DFT results

the AgF (10-10) surface (space group P63/mmc) (film thickness 5.3 Å) was studied in DFT-HSE06 (remark: doubtful: the cell's symmetry or starting geometry may have kept it from a lower structure), where its calculated Eg (direct) equals 1.431 eV. Experimentally, bulk AgF (Fm-3m) has a smallest direct gap of 4.63 eV (single crystal, direct transition at zone centre).
the TlRbS (110) surface (space group C2/m) (film thickness 8.4 Å) was studied in GW (G0W0@r2SCAN), where its calculated Eg (direct) equals 3.067 eV.
A sheet of As2SSe2 (space group R-3m) (3 layers) was studied in HSEsol, where its calculated Eg (direct) equals 1.037 eV.
MgS2C2O6F6 (space group R-3) was studied in vdW-DF2, where its calculated Eg (direct) equals 7.372 eV.
Within GW (G0W0@PBE), an ultrathin sheet of Sn2ZrS6 (space group P-31m) (3-layer slab) is found to have a calculated Eg (direct) of 2.011 eV.
The (010) surface of HfSnO4 (space group P2/c) (11.5 Å film) was studied in HISS, where its calculated Eg (direct) equals 5.466 eV.
the NbSeI (110) surface (space group F-43m) (film thickness 9.4 Å) was studied in HSE03+SOC, where its calculated Eg (direct) equals 0.238 eV.
MoCu2Se4 (space group P-42m) was studied in optPBE-vdW, where its calculated Eg (direct) equals 1.105 eV.
Within DFT-HSE06, the ZnCu2Sr2O2S2 (100) surface (space group I4/mmm) (film thickness 4.0 Å) is found to have a calculated Eg (direct) of 1.104 eV.
BiZnSrH (space group P3m1) was studied in DFT-PBEsol, where its calculated Eg (direct) equals 0.482 eV.
The (010) surface of GaAlSSe2 (space group Cc) (17.2 Å film) was studied in HSE12s+SOC, where its calculated Eg (direct) equals 3.009 eV.
Within DFT-HSE06, the CaRbSb (100) surface (space group P4/nmm) (film thickness 8.0 Å) is found to have a calculated Eg (direct) of 1.294 eV.
The (100) surface of Ag2ZnSiO4 (space group I-4) (9.9 Å film) was studied in MS0, where its calculated Eg (direct) equals 1.177 eV.
the Zn2Cd3S2Se3 (11-20) surface (space group R3m) (film thickness 4.1 Å) was studied in DFT-HSE06, where its calculated Eg (direct) equals 3.114 eV.
Within DFT-HSE06, the SnS (100) surface (space group I4/m) (film thickness 11.1 Å) is found to have a calculated Eg (direct) of 2.217 eV. As measured, bulk SnS (orthorhombic layered Pmcn, Pnma) has a smallest direct gap of 1.29 eV (300 K, polarised photoluminescence).
The (100) surface of In2Ga3AsSb4 (space group Imm2) (6.6 Å film) was studied in HSE03, where its calculated Eg (direct) equals 0.586 eV.
Within HISS, Sn3S5Se (space group P31m) is found to have a calculated Eg (direct) of 2.727 eV and a hole effective mass mh* harmonically averaged over directions of 3.473 m_0.
Within BEEF-vdW, the (111) surface of Fr2PdBr6 (space group Fm-3m) (18.6 Å film) is found to have a calculated Eg (direct) of 1.015 eV.
Within DFT-HSE06, the Ag2K2GeSe4 (010) surface (space group Fddd) (film thickness 13.7 Å) is found to have a calculated Eg (direct) of 2.261 eV.
the SrLi2Se2 (11-20) surface (space group P-3m1) (film thickness 8.6 Å) was studied in DFT (LDA), where its calculated Eg (direct) equals 2.534 eV.
The (010) surface of K2CuNbSe4 (space group Fddd) (16.7 Å film) was studied in DFT-HSE06, where its calculated Eg (direct) equals 2.170 eV.
The (100) surface of wurtzite-derived Mg2SbN3 (space group Cmc21) (10.3 Å film) was studied in DFT-HSE06, where its calculated Eg (direct) equals 2.745 eV.
Al2Ga3N2P3 (space group I-4m2) was studied in HSE12s, where its calculated Eg (direct) equals 0.795 eV and its hole effective mass mh* harmonically averaged over directions equals 0.309 m_0.
the RuSbAs (010) surface (space group P21/c) (film thickness 6.4 Å) was studied in DFT-HSE06, where its calculated Eg (direct) equals 0.619 eV.